Simulation summary

Q: What does SevenNet-l3i5 (machine-learned potential) give for tetragonal ZrV₂N [P4/nmm, no. 129]?
A: The bulk modulus B is 179 GPa.

Task: estimate the DFT-PBEsol result for orthorhombic Ag₂SnSTe₂ [Cmc2₁, no. 36].
Answer: bulk modulus B 48 GPa

Task: estimate the DFT-PBEsol result for orthorhombic TiW₃Si₈ [Pmmm, no. 47].
Answer: bulk modulus B 209 GPa

Q: What does MACE-MPA-0 (machine-learned potential) give for Cu2Rh3Al5 [P4/mmm]?
A: The bulk modulus B is 162 GPa.

Task: estimate the DFT-PBEsol result for trigonal Hg₄STe₃ [P3m1, no. 156].
Answer: bulk modulus B 44 GPa

Task: estimate the DFT-PBEsol result for monoclinic AgBi₃O₆ [P2/m, no. 10].
Answer: bulk modulus B 87 GPa

Task: estimate the SevenNet-l3i5 (machine-learned potential) result for tetragonal Ti₃Au₂ [I4/mmm, no. 139] (remark: doubtful: it relaxed to a cell whose proportions differ from the given one's by over 8%).
Answer: bulk modulus B 109 GPa

Task: estimate the DFT-PBEsol result for monoclinic Ga₄PAs₃ [Pm, no. 6].
Answer: bulk modulus B 73 GPa

Task: estimate the DFT-PBEsol result for rhombohedral Na₃LuBr₆ [R3, no. 146].
Answer: bulk modulus B 19 GPa

Task: estimate the PET-MAD-S 1.6 (machine-learned potential) result for orthorhombic ScTa₅ [Cmmm, no. 65].
Answer: bulk modulus B 132 GPa

Task: estimate the hybrid DFT (HSE06) result for cubic HfTiMoNi [F4̄3m, no. 216].
Answer: bulk modulus B 170 GPa

Task: estimate the DFT-PBEsol result for MgSO4 [Cmcm].
Answer: bulk modulus B 73 GPa
As measured, it has a bulk modulus of 64.11 GPa (neutron powder diffraction to 6.4 GPa at room temperature).

Task: estimate the DFT-PBEsol result for rhombohedral CaGeTe₂ [R3̄m, no. 166].
Answer: bulk modulus B 47 GPa

Q: What does DFT-PBEsol give for Mg4SnSe5 [Immm]?
A: The bulk modulus B is 62 GPa.

Task: estimate the DFT-PBEsol result for trigonal SrBiPO₆ [P312, no. 149].
Answer: bulk modulus B 105 GPa

Task: estimate the PET-OMat-S (machine-learned potential) result for orthorhombic ZrTa₃Al₂ [Fmm2, no. 42].
Answer: bulk modulus B 149 GPa

Q: What does MACE-MPA-0 (machine-learned potential) give for Ti2Pt3Ga [P4/mmm]?
A: The bulk modulus B is 172 GPa.

Task: estimate the MACE-MPA-0+D3(BJ) (machine-learned potential) result for rhombohedral Ca₂LaNbO₆ [R3̄, no. 148].
Answer: bulk modulus B 124 GPa

Task: estimate the DFT-PBEsol result for monoclinic BeZnCdS₂Se [P2₁, no. 4].
Answer: bulk modulus B 73 GPa

Task: estimate the SevenNet-l3i5 (machine-learned potential) result for Hf2Ta2CN3 [P3m1].
Answer: bulk modulus B 315 GPa

Q: What does MACE-MPA-0 (machine-learned potential) give for rhombohedral CaBi₂TiO₆ [R3, no. 146]?
A: The bulk modulus B is 78 GPa.

Q: What does SOGGA11 give for SrBeSbH [P3m1]?
A: The bulk modulus B is 43 GPa.

Q: What does hybrid DFT (HSE06) give for rhombohedral YSc₃C₂ [R3̄m, no. 166]?
A: The bulk modulus B is 84 GPa.

Task: estimate the DFT-PBEsol result for orthorhombic Hf₂RuN₃ [Immm, no. 71].
Answer: bulk modulus B 290 GPa

Q: What does DFT-PBEsol give for rhombohedral Cu₆TeSe₆ [R3̄m, no. 166]?
A: The bulk modulus B is 46 GPa.

Task: estimate the PET-OMat-S (machine-learned potential) result for monoclinic FeCo₃Pt₂ [P2/m, no. 10].
Answer: bulk modulus B 127 GPa

Task: estimate the DFT (r2SCAN) result for post-perovskite CaSnO₃.
Answer: bulk modulus B 150 GPa
When CaSnO3 (Pnma) is measured, the bulk modulus is 163 GPa.

Q: What does DFT-PBEsol give for tetragonal LiZn₂GaS₄ [I4̄2m, no. 121]?
A: The bulk modulus B is 63 GPa.

Task: estimate the hybrid DFT (HSE06) result for TiCuZnIn [Pmmm] (remark: doubtful: it relaxed to a cell whose proportions differ from the given one's by over 8%).
Answer: bulk modulus B 103 GPa

Q: What does SevenNet-0 (machine-learned potential) give for MgLaAg2Zn2 [P-3m1]?
A: The bulk modulus B is 53 GPa.

Q: What does PET-OMat-S (machine-learned potential) give for cubic Li₂BeSi [F4̄3m, no. 216]?
A: The bulk modulus B is 65 GPa.

Q: What does hybrid DFT (HSE06) give for SrScPd2Al [I-4m2]?
A: The bulk modulus B is 69 GPa.